First-principles data

crystal	space group	case	observed	theory	remark	volume per atom [Å^3/atom]
MnS	P42/mnm	-	MnS (F-43m): volume = 21.95 Å³/atom (diffraction)	GGA-PBEsol	not the ground state	22
AlSb	R-3m	at 4 GPa	AlSb (F-43m) at ambient pressure: volume = 28.86 Å³/atom (diffraction)	LDA+SOC	-	21
CaPS₃	R-3, No. 148	uniaxially strained by +4.5% along [1-100]	-	r²SCAN+D3(BJ)	-	24
CrGa₃	I4/mmm, No. 139	-	-	PET-OMat-S (machine-learned potential)	not the ground state	15
VMo₃	Fm-3m, No. 225	-	-	r²SCAN	-	15
Zr₄Pt₂NiPd	Pm, No. 6	-0.8% equibiaxial strain in (001)	-	PET-MAD-S 1.6 (machine-learned potential)	-	18
SrAg₂SnS₃Se	P2, No. 3	-	-	GGA-PBEsol	-	24
HfTiGe₂O₈	Imm2, No. 44	-0.75% equibiaxial strain in (001)	-	GGA-PBEsol	-	10